{"compound": "RuAl2", "space_group": "Fddd, no. 70", "system": "uniaxially strained by -1% along [100]", "method": "GGA-PBEsol", "volume [Å³ per atom]": 13.7}
{"compound": "MgSnO2", "space_group": "P4mm", "method": "LDA", "volume [Å³ per atom]": 16.9}
{"compound": "Sn3Ge4S7", "space_group": "C2/m, no. 12", "method": "PET-OMat-S (machine-learned potential)", "volume [Å³ per atom]": 22.3}
{"compound": "SiO2", "space_group": "P6_222, no. 180", "system": "uniaxially strained by +1% along [11-20]", "method": "Vashishta (force field)", "volume [Å³ per atom]": 13.4, "experimental value": "unstrained SiO2 (P6222): volume = 13.23 Å³/atom (diffraction)"}
{"compound": "cubic LaOF", "space_group": "F-43m, no. 216", "method": "BLYP", "volume [Å³ per atom]": 16.6, "experimental value": "LaOF (R-3m): volume = 15.96 Å³/atom (diffraction)"}
{"compound": "wurtzite GaAs", "method": "r²SCAN", "volume [Å³ per atom]": 22.8, "experimental value": "GaAs (F-43m): volume = 22.59 Å³/atom (diffraction)"}
{"compound": "YLuSi2O7", "space_group": "C2, no. 5", "system": "(001) in-plane biaxial strain of -0.8%", "method": "GGA-PBE", "volume [Å³ per atom]": 13.0}
{"compound": "GaAl3N4", "space_group": "P3m1", "system": "-1% biaxial strain in the (0001) plane", "method": "GGA-PBEsol", "volume [Å³ per atom]": 10.5}
{"compound": "TiSnO4", "space_group": "P63mc", "method": "rigid-ion Morse (force field)", "volume [Å³ per atom]": 26.0}
{"compound": "ordered PbSe0.2Te0.8", "space_group": "I4/mmm, no. 139", "method": "PET-OMat-S (machine-learned potential)", "volume [Å³ per atom]": 34.4}
{"compound": "BeCdNI", "space_group": "P3m1, no. 156", "system": "at a pressure of 5 GPa", "method": "GGA-PBEsol", "volume [Å³ per atom]": 18.6}
{"compound": "ordered Hf0.5Zr0.5O2", "space_group": "P-4m2, no. 115", "system": "uniaxially strained by +2% along [001]", "method": "GGA-PBE", "volume [Å³ per atom]": 11.6}
{"compound": "Ni4ZnPb", "space_group": "P-6m2, no. 187", "method": "PET-OMat-S (machine-learned potential)", "volume [Å³ per atom]": 13.5}
{"compound": "Pb2ZrTiO6", "space_group": "P4/mmm, no. 123", "system": "at a pressure of 3 GPa", "method": "PET-OMAD-S (machine-learned potential)", "volume [Å³ per atom]": 12.9}
{"compound": "Cd3Cu3S5Se", "space_group": "Cm", "method": "GGA-PBEsol", "volume [Å³ per atom]": 21.0}
{"compound": "Fe2Rh3In", "space_group": "P-3m1, no. 164", "method": "PET-OMat-S (machine-learned potential)", "volume [Å³ per atom]": 14.8}
{"compound": "Ta4Co7Cu", "space_group": "C2/m, no. 12", "system": "(100) in-plane biaxial strain of -0.5%", "method": "AM05", "volume [Å³ per atom]": 12.2}
{"compound": "ordered Si0.625Ge0.375", "space_group": "P-43m, no. 215", "system": "(110) in-plane biaxial strain of -2%", "method": "PET-OMat-S (machine-learned potential)", "volume [Å³ per atom]": 20.9}
{"compound": "SiC", "space_group": "I-4m2, no. 119", "system": "(001) in-plane biaxial strain of -2%", "method": "r²SCAN", "volume [Å³ per atom]": 10.4, "experimental value": "unstrained SiC (R3m): volume = 10.33 Å³/atom (diffraction)"}
{"compound": "Ga4PAsSb2", "space_group": "Cm, no. 8", "system": "(001) in-plane biaxial strain of -1.6%", "method": "SevenNet-0 (machine-learned potential)", "volume [Å³ per atom]": 25.3}
{"compound": "cubic BaNbO3", "method": "r²SCAN", "volume [Å³ per atom]": 13.8, "experimental value": "volume = 13.18 Å³/atom (diffraction)"}
{"compound": "BaSc2HfO6", "space_group": "P4/mmm, no. 123", "method": "SevenNet-0 (machine-learned potential)", "volume [Å³ per atom]": 13.1}
{"compound": "ordered CdS0.75Te0.25", "space_group": "P3m1, no. 156", "system": "(0001) in-plane biaxial strain of -2.4%", "method": "LDA", "volume [Å³ per atom]": 25.1}
{"compound": "ZrO2", "space_group": "P4_2/nmc, no. 137", "system": "at a pressure of 7.5 GPa", "method": "GGA-PBEsol", "volume [Å³ per atom]": 10.6, "experimental value": "ZrO2 (P42/nmc) at ambient pressure: volume = 11.16 Å³/atom (diffraction)"}
{"compound": "Ga2NP", "space_group": "P3m1, no. 156", "method": "GGA-PBE", "volume [Å³ per atom]": 16.1}
{"compound": "MoWS4", "space_group": "P-6m2", "method": "PBE+D3(BJ)", "volume [Å³ per atom]": 17.3}
{"compound": "ordered Ta0.5Nb0.5N", "space_group": "P3m1, no. 156", "method": "LDA", "volume [Å³ per atom]": 12.6}
{"compound": "Zn6S5Se", "space_group": "P3m1, no. 156", "system": "(0001) in-plane biaxial strain of -3%", "method": "SevenNet-l3i5 (machine-learned potential)", "volume [Å³ per atom]": 20.0}
{"compound": "Sc2Ni2N3Cl3", "space_group": "P-6m2", "method": "GGA-PBE", "volume [Å³ per atom]": 15.2}
{"compound": "ordered Ge0.25Si0.75O2", "space_group": "P-4, no. 81", "system": "uniaxially strained by +3% along [100]", "method": "GGA-PBEsol", "volume [Å³ per atom]": 15.8}
{"compound": "MoWO5", "space_group": "I4mm, no. 107", "system": "at a pressure of 5 GPa", "method": "GGA-PBE", "volume [Å³ per atom]": 17.3}
{"compound": "Ti2NbTa2C5", "space_group": "R3m, no. 160", "system": "(10-10) in-plane biaxial strain of -0.5%", "method": "MACE-MPA-0 (machine-learned potential)", "volume [Å³ per atom]": 10.8}